Calculated properties

Task: estimate the DFT (PBEsol) result for tetragonal ordered Hf₀.₅Zr₀.₅O₂ [I-4m2].
Answer: lattice parameter a 3.991 angstrom and lattice parameter c 10.59 angstrom

Q: What does DFT (PBEsol) give for tetragonal Mn₆CuAlC₂ [P4/mmm]?
A: The lattice parameter a is 3.764 angstrom and the lattice parameter c is 7.558 angstrom.

Task: estimate the DFT (PBEsol) result for As on the C site (As_C) (next to 1 Si) in rhombohedral ZrSiC₂ [R3m] (+3.6% biaxial strain in the (0001) plane (indexed on the ordered cell), 1 in 14).
Answer: lattice parameter a 3.402 angstrom, lattice parameter c 16.98 angstrom, ⟨dNN⟩ at the dopant site 2.357 angstrom and lattice volume change on a per-atom basis 2.773 %

Task: estimate the DFT (PBEsol) result for Ga on the Mg site (Ga_Mg) in wurtzite MgTe (Ga doping level: 5.56%).
Answer: lattice parameter a 4.566 angstrom, lattice parameter c 7.407 angstrom, ⟨d⟩ from the doped site to its 4 NNs 2.793 angstrom and lattice volume change on a per-atom basis 0.074 %

Task: estimate the DFT (PBE) result for rhombohedral HfTaC₂ [R-3m].
Answer: lattice parameter a 3.217 angstrom and lattice parameter c 15.83 angstrom

Q: What does DFT (PBEsol) give for Au4Ag [C2/m]?
A: The lattice parameter a is 9.574 angstrom, the unit cell dimension b is 2.905 angstrom, the lattice parameter c is 7.077 angstrom, the ρ is 17.36 g/cm^3, the average distance from each atom to its closest neighbor is 2.880 angstrom and the lattice angle β of the conventional cell is 119.4 degrees.

Task: estimate the DFT (PBEsol) result for Se substituting for P (site 9 of 10) in Ga10AlInP10As2 [P1] (1 in 10).
Answer: lattice parameter a 7.773 angstrom, unit cell dimension b 7.942 angstrom, lattice parameter c 10.30 angstrom, ⟨d⟩ from the doped site to its 4 NNs 2.534 angstrom and lattice volume change on a per-atom basis 1.343 %

Q: What does DFT (PBEsol) give for As on the Si site (As_Si) (6-fold site) in monoclinic IrNi₃Ge₂Si₂ [Pm] (As doping level: 12.5%)?
A: The lattice parameter a is 5.304 angstrom, the unit cell dimension b is 3.405 angstrom, the lattice parameter c is 5.843 angstrom, the ⟨d⟩ from the doped site to its 6 NNs is 2.458 angstrom and the lattice volume change on a per-atom basis is 0.717 %.

Q: What does DFT (PBEsol) give for a (100)-cut slab of CaCO (thickness: approx. 9 Å)?
A: The lattice parameter a is 3.616 angstrom, the unit cell dimension b is 6.054 angstrom, the average distance from each atom to its closest neighbor is 1.645 angstrom and the geometric thickness (center to center of the outermost atoms) is 7.540 angstrom.

Task: estimate the DFT (r2SCAN) result for Sc substituting for W (site 1 of 3) in WSiC2 [P3m1] (16.7% Sc).
Answer: lattice parameter a 3.130 angstrom, lattice parameter c 16.64 angstrom, ⟨d⟩ from the doped site to its 4 NNs 2.143 angstrom and lattice volume change on a per-atom basis 1.992 %

Task: estimate the DFT (PBEsol) result for F on the O site (F_O) (site 5 of 6) in rhombohedral Zn₃InGaO₆ [R3m] (F doping level: 5.56%).
Answer: lattice parameter a 3.315 angstrom, lattice parameter c 41.42 angstrom, ⟨d⟩ from the doped site to its 4 NNs 2.294 angstrom and lattice volume change on a per-atom basis 1.791 %

Q: What does DFT (r2SCAN) give for hexagonal BaTiTe₃ [P6₃/mmc]?
A: The lattice parameter a is 7.688 angstrom, the lattice parameter c is 6.370 angstrom, the ρ is 5.786 g/cm^3, the average distance from each atom to its closest neighbor is 2.990 angstrom and the mean Ba–neighbor distance (12 nearest neighbors) is 3.847 angstrom.

Q: What does DFT (r2SCAN) give for N on the O site (N_O) (1-fold site) in orthorhombic MgV₂O₆ [Amm2] (1 in every 24 substituted)?
A: The lattice parameter a is 5.147 angstrom, the unit cell dimension b is 5.425 angstrom, the lattice parameter c is 9.586 angstrom, the ⟨dNN⟩ at the dopant site is 1.671 angstrom and the lattice volume change on a per-atom basis is 0.349 %.

Task: estimate the DFT (PBEsol) result for Ni on the Zn site (Ni_Zn) (site 1 of 2) in monoclinic ordered Mg₀.₂Zn₀.₈O [C2/m] (1 in every 12 substituted).
Answer: lattice parameter a 9.949 angstrom, unit cell dimension b 3.007 angstrom, lattice parameter c 7.353 angstrom, ⟨d⟩ from the doped site to its 6 NNs 2.108 angstrom and lattice volume change on a per-atom basis -0.569 %

Task: estimate the DFT (PBE) result for monoclinic Na₆ZnSn₂ [C2/m].
Answer: lattice parameter a 10.14 angstrom, unit cell dimension b 5.499 angstrom, lattice parameter c 9.394 angstrom, ρ 2.823 g/cm^3, average distance from each atom to its closest neighbor 3.007 angstrom and lattice angle β of the conventional cell 98.36 degrees
Experiment gives it a = 10.077, b = 5.473, c = 9.316 Å (single crystal, 293 K, single-crystal X-ray diffraction, on the paper's own axes).

Task: estimate the DFT (PBE) result for Cd on the In site (Cd_In) in CuPt-ordered In₀.₅Al₀.₅P [R3m] (1 in every 13 substituted).
Answer: lattice parameter a 4.038 angstrom, lattice parameter c 19.94 angstrom, ⟨d⟩ from the doped site to its 4 NNs 2.538 angstrom and lattice volume change on a per-atom basis -0.183 %

Q: What does DFT (PBEsol) give for Te on the Br site (Te_Br) in rock salt AgBr (1 in every 16 substituted)?
A: The lattice parameter a is 5.696 angstrom, the ⟨d⟩ from the doped site to its 6 NNs is 2.747 angstrom and the lattice volume change on a per-atom basis is 1.152 %.

Task: estimate the DFT (PBEsol) result for tetragonal ordered AlAs₀.₅Sb₀.₅ [P-4m2].
Answer: lattice parameter a 4.188 angstrom, lattice parameter c 5.931 angstrom, ρ 4.002 g/cm^3, average distance from each atom to its closest neighbor 2.534 angstrom and mean As–neighbor distance (4 nearest neighbors) 2.501 angstrom

Q: What does DFT (PBEsol) give for monoclinic ordered Zr₀.₅Ti₀.₅O₂ [C2/m]?
A: The lattice parameter a is 12.65 angstrom, the unit cell dimension b is 3.854 angstrom, the lattice parameter c is 6.787 angstrom, the ρ is 4.249 g/cm^3, the average distance from each atom to its closest neighbor is 1.909 angstrom and the lattice angle β of the conventional cell is 106.4 degrees.
As measured, Zr0.5Ti0.5O2 (orthorhombic, Pbcn) has a density of 5.15 g/cm³ (theoretical density from unit cell).

Q: What does DFT (PBEsol) give for a (001) film of Co (about 10 Å thick)?
A: The lattice parameter a is 2.451 angstrom, the average distance from each atom to its closest neighbor is 2.418 angstrom and the geometric thickness (center to center of the outermost atoms) is 8.576 angstrom.

Task: estimate the DFT (PBE) result for Sc on the Zr site (Sc_Zr) in tetragonal BaZrO₃ [I4/mcm] (1 in every 6 substituted).
Answer: lattice parameter a 5.974 angstrom, lattice parameter c 8.459 angstrom, ⟨d⟩ from the doped site to its 6 NNs 2.126 angstrom and lattice volume change on a per-atom basis 0.053 %

Task: estimate the DFT (PBEsol) result for S on the N site (S_N) (next to 2 Ge and 1 Si) in monoclinic GeSiN₂O [P2₁] (S doping level: 12.5%).
Answer: lattice parameter a 5.385 angstrom, unit cell dimension b 5.023 angstrom, lattice parameter c 5.680 angstrom, ⟨d⟩ from the doped site to its 3 NNs 2.301 angstrom and lattice volume change on a per-atom basis 4.157 %

Task: estimate the DFT (PBEsol) result for cubic TiNbRu₂ [Fm-3m].
Answer: lattice parameter a 6.187 angstrom, ρ 9.619 g/cm^3, average distance from each atom to its closest neighbor 2.679 angstrom and shortest interatomic distance d_min 2.679 angstrom

Q: What does DFT (PBEsol) give for Co on the Ni site (Co_Ni) in cubic ScNi₃ [Pm-3m] (Co doping level: 16.7%)?
A: The lattice parameter a is 3.654 angstrom, the ⟨d⟩ from the doped site to its 12 NNs is 2.584 angstrom and the lattice volume change on a per-atom basis is -0.016 %.